How well do first-principles methods describe Yb3S2F4 (I4/mmm)?

Volume. Calculations give 15.86 Å³/atom with PBE and 15.35 Å³/atom with r²SCAN. In the lab it is 15.48 Å³/atom (diffraction).